First-principles data

When Ga₂InB₂P₅ (No. 160) (1.5 GPa) is calculated with r2SCAN meta-GGA, the cell length a is 3.637 Å, the c-axis length is 45.73 Å, the crystallographic density Dx is 4.097 g/cc and the average distance from each atom to its closest neighbor is 2.142 Å. When MgCd3Se2Te2 (Amm2) is calculated with HSE06 hybrid DFT, the cell length a is 4.478 Å, the b is 8.941 Å, the c-axis length is 12.60 Å, the crystallographic density Dx is 5.102 g/cc, the average distance from each atom to its closest neighbor is 2.688 Å and the mean Se–neighbor distance (4 nearest neighbors) is 2.671 Å. We ran HSE06 hybrid DFT on CuRb₃I₂ (No. 71) (biaxially strained by +0.5% in the (001) plane) and found that its cell length a is 5.244 Å, its b is 7.443 Å, its c-axis length is 15.66 Å, its crystallographic density Dx is 3.118 g/cc, its average distance from each atom to its closest neighbor is 3.689 Å and its shortest Rb nearest-neighbour distance is 3.671 Å. When Cr₂FeS₄ (No. 12) (biaxially strained by -1.6% in the (001) plane) is calculated with r2SCAN meta-GGA, the cell length a is 11.47 Å, the b is 3.117 Å, the c-axis length is 5.710 Å, the crystallographic density Dx is 5.173 g/cc, the average distance from each atom to its closest neighbor is 2.230 Å and the shortest S nearest-neighbour distance is 2.212 Å. As measured, Cr2FeS4 (C2/m) has a = 12.84, b = 3.44, c = 5.94 Å (X-ray diffraction, on the paper's own axes). As measured, unstrained Cr2FeS4 (zolenskyite, C2/m) has a density of 4.09 g/cm³. When NiCuBa₂O₄ (No. 12) (biaxially strained by -1% in the (001) plane) is calculated with HSE06 hybrid DFT, the cell length a is 9.078 Å, the b is 5.772 Å, the c-axis length is 4.817 Å, the crystallographic density Dx is 6.065 g/cc, the average distance from each atom to its closest neighbor is 2.086 Å and the shortest Cu nearest-neighbour distance is 1.950 Å. When As₂O₃ (No. 159) (5 GPa) is calculated with r2SCAN meta-GGA, the cell length a is 7.396 Å, the c-axis length is 5.469 Å, the crystallographic density Dx is 5.072 g/cc, the average distance from each atom to its closest neighbor is 1.800 Å, the shortest O nearest-neighbour distance is 1.791 Å and the longest O–X distance (X = first-shell neighbor) is 1.858 Å. As measured, As2O3 (arsenolite, Fd-3m) at ambient pressure has a density of 3.865 g/cm³ (X-ray density). We ran r2SCAN meta-GGA on Pt₁₀RhIr (No. 12) (biaxially strained by +3% in the (001) plane) and found that its cell length a is 8.060 Å, its b is 8.061 Å, its c-axis length is 6.016 Å, its crystallographic density Dx is 20.25 g/cc, its average distance from each atom to its closest neighbor is 2.745 Å and its shortest Ir nearest-neighbour distance is 2.738 Å. When NO2 (P-1) is calculated with HSE06+D3 (remark: doubtful: two programs disagree under rVV10), the cell length a is 4.054 Å and the c-axis length is 5.216 Å. When Al₂CO (No. 166) (6 GPa) is calculated with r2SCAN meta-GGA, the cell length a is 3.033 Å, the c-axis length is 28.94 Å, the crystallographic density Dx is 3.543 g/cc, the average distance from each atom to its closest neighbor is 1.929 Å, the shortest O nearest-neighbour distance is 1.866 Å and the longest O–X distance (X = first-shell neighbor) is 1.973 Å. When Al2CO (wurtzite type, P63mc) at ambient pressure is measured, the density is 3.09 g/cm³ (X-ray density, x-ray diffraction). We ran r2SCAN meta-GGA on ZnGa2STe2Se (P1) (-1.6% biaxial strain in the (100) plane) and found that its cell length a is 5.825 Å, its b is 5.739 Å, its c-axis length is 6.753 Å, its crystallographic density Dx is 5.163 g/cc, its average distance from each atom to its closest neighbor is 2.417 Å and its shortest S nearest-neighbour distance is 2.304 Å. When HfAlC2 (P4/mmm) is calculated with r2SCAN meta-GGA, the cell length a is 3.198 Å, the c-axis length is 4.453 Å, the crystallographic density Dx is 8.369 g/cc and the average distance from each atom to its closest neighbor is 2.226 Å. We ran r2SCAN meta-GGA on half-Heusler YPdSb (F-43m) and found that its cell length a is 6.577 Å, its crystallographic density Dx is 7.402 g/cc and its average distance from each atom to its closest neighbor is 2.848 Å. Experiment gives it a = 6.497 Å (MgAgAs type (half-Heusler)). When SiSe₂ (No. 122) is calculated with r2SCAN meta-GGA, the cell length a is 5.887 Å, the c-axis length is 9.150 Å, the crystallographic density Dx is 3.897 g/cc, the average distance from each atom to its closest neighbor is 2.289 Å, the shortest Se nearest-neighbour distance is 2.289 Å and the longest Se–X distance (X = first-shell neighbor) is 2.289 Å. As measured, SiSe2 (phase not stated) has a density of 3.665 g/cm³. We ran r2SCAN meta-GGA on Li2O (Fm-3m) and found that its cell length a is 4.573 Å, its crystallographic density Dx is 2.075 g/cc, its average distance from each atom to its closest neighbor is 1.980 Å, its shortest Li nearest-neighbour distance is 1.980 Å and its longest Li–X distance (X = first-shell neighbor) is 1.980 Å. Measurements on it find a = 4.611 Å (anti-fluorite, 298 K) and a density of 2010 kg/m³ (298 K, theoretical density). We ran HSE06+D3 on MgCaAsCl (No. 166) (6 GPa) and found that its cell length a is 4.222 Å, its c-axis length is 33.42 Å, its crystallographic density Dx is 3.374 g/cc, its average distance from each atom to its closest neighbor is 2.627 Å, its shortest Ca nearest-neighbour distance is 2.685 Å and its longest Ca–X distance (X = first-shell neighbor) is 2.982 Å. We ran r2SCAN meta-GGA on MoW₂C₃ (No. 8) and found that its cell length a is 7.581 Å, its b is 2.912 Å, its c-axis length is 5.784 Å, its crystallographic density Dx is 13.31 g/cc, its average distance from each atom to its closest neighbor is 2.194 Å and its conventional-cell β is 102.4 deg. We ran HSE06 hybrid DFT on K2CaCdBi2 (P-4m2) and found that its cell length a is 5.070 Å, its c-axis length is 8.598 Å, its crystallographic density Dx is 4.873 g/cc, its average distance from each atom to its closest neighbor is 3.333 Å and its mean Bi–neighbor distance (4 nearest neighbors) is 3.136 Å. When SnTlScBr₆ (No. 149) (uniaxial strain ε = +0.75% along [1-100]) is calculated with r2SCAN meta-GGA, the cell length a is 7.390 Å, the c-axis length is 6.965 Å, the crystallographic density Dx is 4.299 g/cc, the average distance from each atom to its closest neighbor is 2.772 Å, the shortest Sc nearest-neighbour distance is 2.664 Å and the longest Sc–X distance (X = first-shell neighbor) is 2.668 Å. When LiO₈ (No. 5) is calculated with r2SCAN meta-GGA, the cell length a is 7.728 Å, the b is 6.009 Å, the c-axis length is 4.966 Å, the crystallographic density Dx is 2.453 g/cc and the conventional-cell β is 127.6 deg. We ran r2SCAN meta-GGA on Pd4PtAg4 (I4/mmm) (+2% uniaxial strain along [001]) and found that its cell length a is 8.472 Å, its c-axis length is 3.992 Å, its crystallographic density Dx is 12.20 g/cc, its average distance from each atom to its closest neighbor is 2.799 Å, its shortest Ag nearest-neighbour distance is 2.800 Å and its longest Ag–X distance (X = first-shell neighbor) is 2.872 Å. When K₆O₂Se (No. 162) is calculated with HSE06 hybrid DFT, the cell length a is 6.973 Å, the c-axis length is 6.906 Å, the crystallographic density Dx is 1.974 g/cc and the average distance from each atom to its closest neighbor is 2.685 Å. We ran HSE06 hybrid DFT on AlGe₂Sb (No. 122) and found that its cell length a is 5.946 Å, its c-axis length is 11.97 Å, its crystallographic density Dx is 4.613 g/cc, its average distance from each atom to its closest neighbor is 2.543 Å, its shortest Ge nearest-neighbour distance is 2.503 Å and its longest Ge–X distance (X = first-shell neighbor) is 2.664 Å. We ran r2SCAN meta-GGA on Al3As2Sb (I-4m2) (at 6 GPa) and found that its cell length a is 4.034 Å, its c-axis length is 17.08 Å, its crystallographic density Dx is 4.213 g/cc, its average distance from each atom to its closest neighbor is 2.446 Å, its shortest As nearest-neighbour distance is 2.422 Å and its longest As–X distance (X = first-shell neighbor) is 2.424 Å. When Pt₂HfS₆ (No. 148) is calculated with r2SCAN+D3(BJ), the cell length a is 6.060 Å, the c-axis length is 17.29 Å, the crystallographic density Dx is 6.894 g/cc and the average distance from each atom to its closest neighbor is 2.416 Å.